Simulation summary

| Formula | Space group | System | Functional | Remark | Result | measured |
|---|---|---|---|---|---|---|
| trigonal Mg2S3Zn (11-20) | P-3m1, no. 164 | 7.3 Å thick | PBEsol | - | electron affinity χ 3.7 eV | - |
| cubic NiSi2 (nickel disilicide) | Fm-3m, no. 225 | (111) face, 18.7 Å thick | r2SCAN | doubtful: it includes the strain energy of another functional's geometry | surface energy per unit area 1.2 J m⁻² | - |
| tetragonal CaCdCl6Rb2 | P4/mmm, no. 123 | - | LDA | - | m_h* (harmonic average over directions) 1.614 m_e; mixing enthalpy with respect to Pm-3m RbCaCl3 and Pm-3m RbCdCl3 0.899 meV per atom | - |
| B2FeNi | - | (010) film, ≈7-Å-thick layer with the outermost Fe substituted by Pd, indices in the ordered crystal's lattice basis | r2SCAN | - | density of electronic states g(E) within roughly 0.2 eV on either side of the Fermi level 0.344 states/eV per atom; spin polarization P close to the Fermi level 11.92 %; maximum spin magnetic moment on a single atom 1.590 Bohr magnetons | - |
| monoclinic FePS3 (iron phosphorus trisulfide) | C2/m, no. 12 | - | PBE0 | - | maximum spin magnetic moment on a single atom 3.499 Bohr magnetons | ordered moment 4.52 μB (monoclinic layered, single crystal, for Fe, 2 K, single-crystal neutron diffraction) |
| PtNiS2 | R3m | - | LDA | - | density of electronic states g(E) within roughly 0.2 eV on either side of the Fermi level 0.551 states/eV per atom; average Fermi velocity 5.172 10⁵ m/s | - |
| rhombohedral GeRu4Si3 | R3, no. 146 | neutral Si vacancy (V_Si), cell size N_atoms = 32 | r2SCAN | - | avg. 1NN radial relaxation around the defect (+ outward, − inward) -0.038 Å; largest displacement of a host atom 0.126 Å | - |
| InGa3As4 | P-43m | - | PBE | - | a-axis length 5.874 Å | - |
| CsSbO3 | Pm-3m | - | PBEsol | - | B_0 128 GPa | - |
| anatase titania (110) | - | 6.7 Å thick | r2SCAN | - | theoretical lowest direct band-gap energy E_dir 2.562 eV | bulk TiO2 (anatase, I41/amd): smallest direct gap 3.5 eV |
| trigonal GaHSnSr | P3m1, no. 156 | Bi incorporated on the Sn sublattice (Bi_Sn), 1-in-9 replacement | PBEsol | doubtful | total magnetic moment per cell 0.002 Bohr magnetons; maximum spin magnetic moment on a single atom 0.000 Bohr magnetons | - |
| orthorhombic PdPtSi2 | Pmn2_1, no. 31 | neutral Si vacancy (V_Si) (site 1 of 2), 32-atom cell, μ_i = μ_i(pure element) | PBE | - | defect formation enthalpy ΔH_f 0.9 eV | - |
| α-copper indium diselenide (110) | - | 8.3 Å thick | HSE06+D3(BJ) | doubtful: differences from other cells or methods may come from unequal k-meshes, smearings or other settings | theoretical lowest direct band-gap energy E_dir 1.493 eV | bulk CuInSe2 (I-42d): band gap 1.01 eV |
| fluorite-type CoSi2 | Fm-3m | neutral Si vacancy, 24-atom cell, Si-rich | AM05 | doubtful: it includes the strain energy of another functional's geometry | defect formation enthalpy ΔH_f 3.0 eV | - |
| rhombohedral FePtSi4 (11-20) | R-3m, no. 166 | 5.7 Å thick | LDA | doubtful | vacuum work function 5.1 eV | - |
| orthorhombic Br2HfN2Zr | Pmm2, no. 25 | - | PBE+D3(BJ) | - | atomic volume 21 Å³ per atom | - |
| trigonal CrI3 (chromium(III) iodide) | P3_112, no. 151 | sheet, 2 ML | MACE-MPA-0+D3(BJ) (machine-learned potential) | - | cleavage energy E_cl 0.3 J m⁻² | - |
| alpha-cesium chloride (110) | - | 17.3 Å thick | HSE06@PBE | - | theoretical lowest direct band-gap energy E_dir 5.676 eV | bulk CsCl (Pm-3m): band gap 8.2 eV |
| monoclinic Ga4Se3Te | P2/m, no. 10 | sheet, 2 ML | HSE06@PBE | - | electron affinity χ 3.8 eV | - |
| orthorhombic Au2CuSn3 | Cmc2_1, no. 36 | - | r²SCAN+D3(BJ) | - | density of electronic states g(E) within roughly 0.4 eV on either side of the Fermi level 0.341 states/eV per atom | - |
| hexagonal WSi2 | P6222 | (0001) surface, 6.6 Å film | PBE | - | vacuum work function 4.4 eV | WSi2 (I4/mmm): work function 4.62 eV |
| orthorhombic KMnO2 | Pnma, no. 62 | neutral K vacancy (V_K), cell size N_atoms = 32 | rSCAN | - | total magnetic moment per cell 1 Bohr magnetons; maximum spin magnetic moment on a single atom 3.624 Bohr magnetons | - |
| monoclinic AgAu2Pd | P2/m, no. 10 | Mg incorporated on the Au sublattice (Mg_Au) (next to 2 Ag, 6 Au and 4 Pd), 25% Mg-doped | PBEsol | - | a-axis length 4.868 Å; lattice constant b 2.860 Å; c-axis lattice parameter 4.868 Å; mean distance between the dopant and its 12 nearest neighbours 2.836 Å; atomic volume change ΔΩ/Ω_0 -0.533 % | - |
| rhombohedral CHf5N4 | R-3m, no. 166 | neutral Hf vacancy (V_Hf) (site 1 of 3), cell size N_atoms = 30 | PBEsol | doubtful | density of electronic states g(E) within roughly 0.4 eV on either side of the Fermi level 0.220 states/eV per atom | - |